First-principles data

With DFT-LDA, we obtain for trigonal InGaPAs in P3m1 (remark: without LO-TO splitting) a maximum zone-center phonon frequency (no LO-TO splitting) of 349 1/cm. Calculations on trigonal Mn2Ni2Nb2O9 in P-3c1 with PBE+U yield a largest on-site spin moment of 4.560 μB. With SevenNet-l3i5 (machine-learned potential), we obtain for ZrW2VSi4 in Pm a heat of formation of -0.4 eV per atom. Calculations on monoclinic HfZrN2 in C2/m (uniaxially strained by +3% along [100]) with DFT (PBE) yield a theoretical VBM–CBM gap of 0.0 eV. With DFT (PBE), we obtain for 4H-carborundum a volume of 10 Å³/atom. In experiments on SiC (R3m), the volume is 10.35 Å³/atom (diffraction). With PET-MAD-S 1.6 (machine-learned potential), we obtain for tetragonal LiAu3 in I4/mmm (+0.75% (001) biaxial strain) a volume of 17 Å³/atom. Experiment gives unstrained LiAu3 (Pm-3m) a volume of 15.68 Å³/atom (diffraction). With DFT (PBE), we obtain for trigonal CuZn2O3 in P3m1 a heat of formation of -1.1 eV per atom. With SevenNet-0 (machine-learned potential), we obtain for monoclinic SnSi3O8 in C2 a G_Hill of 24.57 GPa and a VRH-averaged elastic modulus E of 43.49 GPa. Calculations on trigonal GaAlP2 in P3m1 with SevenNet-l3i5 (machine-learned potential) yield a heat of formation of -0.5 eV per atom. With r2SCAN meta-GGA, we obtain for monoclinic CoPt2NiSi4 in Pm (-1% (010) biaxial strain) a strain energy E_s of 1.831 meV/atom and a direction-averaged in-plane stress σ_ip (positive for tension) of -2.332 GPa. Calculations on monoclinic TaNb3Se8 in P2/m (uniaxially strained by +1.5% along [100]) with DFT (PBEsol) yield a volume of 21 Å³/atom. With PET-OMat-S (machine-learned potential), we obtain for trigonal WRu2 in P-3m1 (in the WMo2 lattice) (remark: without LO-TO splitting) a maximum zone-center phonon frequency (no LO-TO splitting) of 189 1/cm. Calculations on CdI2-type magnesium diiodide in P-3m1 (-0.8% (0001) biaxial strain) with r²SCAN+rVV10 yield a theoretical VBM–CBM gap of 4.1 eV. With r2SCAN meta-GGA, we obtain for hexagonal Y2MnCoO6 in P-6m2 (remark: not the ground state) a density of states N(E) averaged over approximately E_F ± 0.2 eV of 0.368 states/eV per atom, a DOS spin polarization near E_F of -86.21 % and a largest on-site spin moment of 3.170 μB. Calculations on orthorhombic ZrTi7N4 in Amm2 (uniaxially strained by -1% along [001]) with DFT (PBE) yield a maximum first-shell bond length around titanium of 2.114 Å and a mean ε_trans of 0.202 %. Calculations on a nanosheet of Ge2PtS3Se3 with r2SCAN meta-GGA (remark: doubtful) yield an electron affinity of 5.0 eV. Calculations on tetragonal Al2AsP in P-4m2 (uniaxially strained by -1.5% along [001]) with PBE+D3(BJ) yield a volume of 21 Å³/atom. With DFT (PBEsol), we obtain for orthorhombic MnCrC2 in Amm2 a density of states N(E) averaged over approximately E_F ± 0.2 eV of 0.470 states/eV per atom and a mean Fermi speed of 3.659 10⁵ m/s. With DFT (PBE), we obtain for tetragonal HfWO5 in I4mm a volume of 20 Å³/atom. With SevenNet-0 (machine-learned potential), we obtain for monoclinic Ge2OF5 in C2/m (remark: without LO-TO splitting) a maximum zone-center phonon frequency (no LO-TO splitting) of 745 1/cm. With MACE-MPA-0 (machine-learned potential), we obtain for Ga2AlP3 in I-4m2 (remark: without LO-TO splitting) a maximum zone-center phonon frequency (no LO-TO splitting) of 429 1/cm. With rev-vdW-DF2, we obtain for HfO2 in Pca21 (+1.6% uniaxial strain along [010]) a hole effective mass (harmonic mean over directions) of 1.751 m_0, a strain energy E_s of 2.942 meV/atom and a stress along the uniaxial loading direction (positive for tension) of 5.421 GPa. Calculations on trigonal Ti2Ni2Cu2Al9 in P3m1 (+1.12% [0001]/[11-20] shear strain) with PET-OMat-S (machine-learned potential) yield a strain energy E_s of 0.321 meV/atom and a shear stress of 0.622 GPa. With Tersoff (force field), we obtain for alpha-gallium(III) nitride (+2.4% (10-10) biaxial strain) a lowest Γ-point phonon frequency excluding acoustic modes (imaginary reported as negative) of 154.6 1/cm. With DFT (PBE), we obtain for orthorhombic Co3NiAl2 in Amm2 a total magnetic moment per atom of 0.6 μ_B/atom. With DFT (PBEsol), we obtain for rhombohedral Li2TaNbO6 in R3 (remark: doubtful) an electron effective mass m* of 2.46 m_0. Calculations on InAlN2 in Pna21 (+2% uniaxial strain along [010], other dimensions held) with r2SCAN meta-GGA yield a hole effective mass (harmonic mean over directions) of 0.560 m_0, a strain energy E_s of 4.355 meV/atom and a stress along the uniaxial loading direction (positive for tension) of 5.739 GPa. With DFT (PBEsol), we obtain for trigonal CsAu3Se2 in P-3m1 (biaxially strained by -2.25% in the (10-10) plane, cell otherwise fixed) an ε(0) of 10. Calculations on rhombohedral SnBi2P2I2 in R3m with r2SCAN meta-GGA yield a density of states N(E) averaged over approximately E_F ± 0.2 eV of 0.555 states/eV per atom. Calculations on rhombohedral CdZnSe2 in R3m with DFT-LDA (remark: without LO-TO splitting) yield a maximum zone-center phonon frequency (no LO-TO splitting) of 236 1/cm. Calculations on rhombohedral ScBN2 in R-3m with r²SCAN+D3(BJ)-ATM yield an electron effective mass m* of 0.43 m_0. With DFT (PBE), we obtain for rhombohedral InGaAs2 in R3m (-3% (0001) biaxial strain) a strain energy E_s of 18.60 meV/atom and a direction-averaged in-plane stress σ_ip (positive for tension) of -3.842 GPa.